Computed values

crystal, symmetry, case, theory, result, experimental value
tetragonal perovskite PbTiO3, -, biaxially strained by +1% in the (110) plane, PBE0, calculated minimum direct band gap 4.623 eV, -
Ga3AlP4, "Amm2, #38", biaxially strained by -1% in the (001) plane, DFT-PBE, longest Al bond length in the first coordination shell 2.372 angstrom; lattice strain Δd/d0 of the (001) planes 0.880 %, -
Ga5P4As, "R3m, #160", -, GFN1-xTB (tight binding), volume 22.8 Å³/atom, -
Re3FeSi4, R3, -, PET-OMat-S (machine-learned potential), heat of formation -0.31 eV atom⁻¹, -
tetragonal WO3, P4/ncc, -, SevenNet-0 (machine-learned potential), volume 14.4 Å³/atom, volume 13.74 Å³/atom (diffraction)
MgZn4O5, "R3m, #160", pressurized to 20 GPa, DFT-r2SCAN, orientationally averaged effective hole mass (harmonic average) 0.776 m_0, -
Li2BiSbO6, "P4/m, #83", -, MACE-MPA-0 (machine-learned potential), GH 57.86 GPa; E_VRH 150.2 GPa; single-crystal elastic constant C11 180.3 GPa; single-crystal elastic constant C12 125.8 GPa; single-crystal elastic constant C13 48.62 GPa; single-crystal elastic constant C33 311.2 GPa, -
ScGe2SbS5, "P3m1, #156", -, DFT-PBE, orientationally averaged effective hole mass (harmonic average) 1.256 m_0, -